Formula; Space group; Case; Functional; Remark; Result; expt.
GdFeO3-type MnBiO3; -; -; HISS; -; total magnetic moment per atom 0.80 Bohr magnetons per atom; MnBiO3 (monoclinic distorted perovskite, C2/c): saturation moment per atom = 0.784 μB (magnetization)
trigonal PdCo5; P-3m1, no. 164; (11-20) face, 7.6 Å thick film; PBEsol; -; E_vac − EF 4.55 eV; -
tetragonal Al2Ni2Sc; P4/nmm, no. 129; (100) face, 5.7 Å thick film; HSE06; -; calculated energy band gap 0.00 eV; -
rhombohedral perovskite AlLaO3; -; Ta substituting for Al (Ta_Al), 1 in every 8 substituted; PBEsol+SOC; -; "net spin magnetization integrated over the cell 1.944 μ_B; maximum magnitude of the site-projected orbital moment 0.356 μ_B"; -
tetragonal Cu4PtRh; P4/mmm, no. 123; -; AM05; -; DOS within ~0.2 eV of EF 0.772 states/eV per atom; -
hexagonal NiZrMg; P-62m, no. 189; -; AM05; doubtful: it includes the strain energy of another functional's geometry; heat of formation -0.16 eV/atom; -
monoclinic ZrIn2F6; C2/m, no. 12; (010) face, 3.9 Å thick film; PBEsol; -; electron affinity (EA) 2.99 eV; -
orthorhombic Zn2AgY5; Fmmm, no. 69; neutral Zn-on-Ag antisite (Zn_Ag), pure-element reservoirs, 32-atom supercell; PBEsol; -; formation energy E_f 0.01 eV; -
tetragonal SnTiPb2O6; P4/mmm, no. 123; -; PBEsol; -; K0 177 GPa; -
orthorhombic VBr2I; Cmcm, no. 63; S substituting for Br (S_Br), 1 in every 16 substituted; r2SCAN+D3(BJ)-ATM; doubtful: the cells may differ in a second way, such as a distortion that only some of them made, so their differences needn't come from the stated change; "DOS within ~0.4 eV of EF 0.333 states/eV per atom; spin polarisation near the Fermi level 98.56 %"; -
monoclinic Ni6Pd2Fe; C2/m, no. 12; (001) face, 10.8 Å thick film; HSE06; doubtful: the run may have ended in a false, metastable or unconverged electronic or spin state; total magnetic moment per atom 1.07 Bohr magnetons per atom; -
UB12; Fm-3m; (001) surface, 7.4 Å film; HISS; -; E_vac − EF 5.43 eV; UB12 (Fm-3m): work function = 2.89 eV (thermionic emission)